First-principles data

[SCAN] orthorhombic Mo2BC (Cmcm, #63): G_iso = 194 GPa, orientation-averaged Young's modulus = 490 GPa, isotropic Poisson's ratio = 0.260, elastic modulus C11 = 566 GPa, elastic modulus C12 = 219 GPa, elastic modulus C13 = 223 GPa [lab value: Young's modulus 460 GPa (orthorhombic)]
[BLYP] orthorhombic TiOCl (Pmmn, #59) (remark: it relaxed far from the starting structure): heat of formation = -2.4 eV per atom [lab value: formation enthalpy -180 kcal/mol (298 K)]
[LAK] beta-pyrochlore CsOs2O6: heat of formation = -1.5 eV per atom
[DFT (PBE)] orthorhombic Rb2CuCl4 (Cmce, #64): calculated Eg (direct) = 0.49 eV
[hybrid DFT (HSE06)] Sr2CuO2Cl2 (I4/mmm): calculated band gap = 2.7 eV [lab value: optical gap 2.0 eV (roughly, at the peak of the charge-transfer exciton, at an unstated temperature, from the optical absorption spectrum)]
[rev-vdW-DF2] hexagonal YCo3B2 (P6/mmm, #191): unit-cell edge length a = 4.968 angstrom, lattice constant c = 3.017 angstrom [lab value: a = 5.042 Å (298 K)]
[DFT (PBEsol)] brucite (Mg(OH)2): volume per atom = 8 A^3/atom [lab value: volume 8.20 Å³/atom (diffraction)]
[HSEsol] monoclinic MnSiO3 (P2_1/c, #14): calculated Eg (direct) = 4.06 eV
[hybrid DFT (HSE06)] zinc-blende AlP (F-43m, #216), using the r²SCAN-relaxed structure: calculated Eg (direct) = 4.15 eV [lab value: smallest direct gap 3.62 eV (zincblende, 298 K)]
[r²SCAN, Reuss's bound at 300 K] rock-salt ZrC: bulk modulus K = 224 GPa [lab value: bulk modulus 220 GPa (single crystal, 298 K)]
[DFT (r2SCAN)] orthorhombic Th2S3 (Pnma, #62): calculated band gap = 0.0 eV
[rVV10] α-GeSe (Pnma, #62): volume per atom = 25 A^3/atom [lab value: volume 22.91 Å³/atom (diffraction)]